| Compound | Symmetry | System | Theory | Remark | Result | experiment |
|---|---|---|---|---|---|---|
| Cd5Al3 | P4/mmm | - | r²SCAN | - | volume 20.0 Å³ per atom | - |
| Ga2O3 | R3m | - | r²SCAN | - | volume 10.3 Å³ per atom | Ga2O3 (C2/m): volume 10.44 Å³/atom (273 K, diffraction) |
| sinoite (Si2N2O) | - | - | DD-r2SCANH | - | computed smallest direct gap 8.154 eV | - |
| Sc6Bi2SbS3 | C2/m | +1.6% uniaxial strain along [010], other dimensions held | r2SCAN+D3(BJ)-ATM+SOC | - | density of states within about 0.4 eV of the Fermi level 0.487 states/eV per atom; energy relative to the unstrained cell 2.419 meV/atom; uniaxial stress, positive in tension 2.181 GPa | - |
| ZrTaAl | Imma | - | GGA-PBEsol | - | longitudinal speed of sound in a polycrystal 5.254 km/s; transverse speed of sound in a polycrystal 2.963 km/s; elastic Debye temperature 369.3 K | - |
| CaRhNiSi2 | I-4m2 | - | GGA-PBEsol | - | density of states within about 0.2 eV of the Fermi level 0.560 states/eV per atom | - |
| Ga5PAs4 | I-4m2 | - | GGA-PBEsol | without LO-TO splitting | highest zone-center phonon 349 cm⁻¹ | - |
| Cd2OS | P3m1 | at 1 GPa | optPBE-vdW | - | lowest optical phonon at the zone centre (negative if imaginary) 40.19 cm⁻¹ | - |